First-principles data

At the PET-OMat-S (machine-learned potential) level, AgCoRuTa (Pmmm) shows a bulk modulus B0 of 201 GPa.
According to GGA-PBEsol, Cd2O8Sn3 (C2/m) has a volume of 14 Å³/atom.
At the DFT-LDA level, RuNbO4 (Cmmm) shows a longest center-to-vertex distance in the Ru coordination polyhedron of 1.987 angstrom.
At the GGA-PBEsol level, Ge2SiN4 (Cc) (+3% biaxial strain in the (100) plane, other dimensions held) (remark: doubtful) shows a directionally averaged hole effective mass (harmonic mean) of 1.429 mₑ and an energy relative to the unstrained structure of 29.66 meV per atom.
According to GGA-PBEsol, Mn3Sn (P63/mmc) has a mean density of states in a window of roughly ±0.2 eV centred on EF of 0.980 states/eV per atom, a spin polarization around the Fermi energy of 18.68 % and a maximum spin magnetic moment on a single atom of 1.647 μ_B. In experiments on it, the ordered moment is 3 μB (for Mn, by neutron diffraction).
At the GGA-PBEsol level, CdZn2O3 (I-4m2) (+1.5% biaxial strain in the (001) plane) shows a volume of 13 Å³/atom.
At the LAK level, GdCo5 (P6/mmm) (-4.5% uniaxial strain along [0001]) shows a mean density of states in a window of roughly ±0.2 eV centred on EF of 1.133 states/eV per atom, a spin polarization around the Fermi energy of -65.43 % and a maximum spin magnetic moment on a single atom of 6.536 μ_B.
At the GFN1-xTB (tight binding) level, TiO2 (titanium dioxide) (P3_121) (+0.5% uniaxial deformation along [0001]) shows a calculated minimum direct band gap of 3.192 eV. Experimentally, unstrained TiO2 (anatase, I41/amd) has a smallest direct gap of 3.5 eV.